Calculated properties

Crystal & Space group & Case & expt. & Functional & Remark & V/N [Å^3/atom] \\
\hline
Ta2GaC MAX phase & P63/mmc & +2% biaxial strain in the (0001) plane & - & PBEsol & - & 14 \\
TiTaNiGa5 & P4/mmm & - & - & HSE06 & doubtful & 15 \\
Mg4CuPdGe2 & P-6m2 & +1% uniaxial strain along [1-100] & - & PET-MAD-S 1.6 (machine-learned potential) & - & 18 \\
Nb2Mo5W5 & P2/c & -0.5% biaxial strain in the (001) plane & - & HISS & - & 16 \\
PtCo2Ni2Si10 & R3m & - & - & PBEsol & - & 13 \\
Ni5CuGa4 & P4/mmm & -1.6% biaxial strain in the (001) plane & - & r2SCAN & - & 12 \\
LiTaPtZn & F-43m & - & - & HSE06 & - & 14 \\
Ti6CoS2 & P-62m & - & - & PBEsol & - & 14 \\
C7H6FN3O4S2 & P1 & +2.4% equibiaxial strain in (001) & - & r2SCAN+D3(BJ) & - & 11 \\
monoclinic NbTe2 & C2/m & - & volume = 26.20 Å³/atom (diffraction) & r2SCAN & - & 28 \\
VCr5Sn2 & P-4m2 & - & - & MACE-MPA-0 (machine-learned potential) & - & 14 \\
Co8Pt & I4/mmm & - & - & r2SCAN & - & 11 \\
alpha-CF4 & C2/c & at 1 GPa & CF4 (C2/c) at ambient pressure: volume = 13.28 Å³/atom (diffraction) & PET-OMAD-S+D3(BJ) (machine-learned potential) & - & 12 \\
MoH3F3 & R3m & 8 GPa & - & r2SCAN+rVV10 & - & 8 \\
UNi2Si2 & P4/nmm & - & UNi2Si2 (I4/mmm): volume = 15.01 Å³/atom (diffraction) & MACE-MPA-0 (machine-learned potential) & not the ground state & 15 \\
IrRuNi4Al6 & I4mm & - & - & HSEsol & - & 12 \\